[DFT-r2SCAN] VCoSi (Pnma), (010) surface, 7.0 Å film (remark: doubtful: it includes the strain energy of another functional's geometry): surface energy = 3.24 J/m²
[DFT-PBEsol] GaAl2As3 (P3m1), (11-20) surface, 4.0 Å film: ionization potential = 5.51 eV
[PBE+D3(BJ)] monoclinic Ge₂SiP₃ (Cm), 2D form, 2 layers thick: electron affinity = 4.13 eV
[MACE-MPA-0 (machine-learned potential)] tetragonal RuNiCu (I4mm) (remark: without LO-TO splitting): highest zone-center phonon frequency = 216 cm⁻¹
[HSE06@PBE] monoclinic GaTe (C2/m), sheet, 2 layers: electron affinity = 3.42 eV
[DFT-PBE] Zr3TiN2 (Amm2), neutral Zr vacancy (site 1 of 2), 24-atom cell, from the pure elements: formation energy = 3.34 eV
[EAM (force field)] NiPtCo2Al8 (P422) (remark: doubtful: it relaxed to a cell whose proportions differ from the given one's by over 8%): highest zone-centre vibration of the computed cell = 304.8 cm⁻¹, energy of mixing from PtCoAl4 and NiCoAl4 in the I422 structure = -3.131 meV/atom
[SevenNet-l3i5 (machine-learned potential)] cubic CuS₂ (Pa-3): volume = 16.3 Å³ per atom [experiment: volume 16.17 Å³/atom (diffraction)]
[DFT-PBEsol] cubic Zn₃CdS₄ (P-43m): density = 4.432 g/cm³, mean distance to the nearest neighbour = 2.351 Å, lattice constant a = 5.470 Å, mean distance from Cd to its 4 nearest neighbours = 2.488 Å, mean distance from Zn to its 4 nearest neighbours = 2.332 Å
[DFT-r2SCAN] cubic Si₃C₅ (P-43m), Al(C) center (next to 1 C), 1 out of 40: largest spin moment on one atom = 0.036 μB
[DFT-PBEsol] orthorhombic Hf₃AlN (Cmcm): volume = 16.3 Å³ per atom
[DFT-PBEsol] rhombohedral GaAlN₂ (R3m), Cd(Al) center, 1 out of 7: net spin moment of the cell = 1 μB, largest spin moment on one atom = 0.225 μB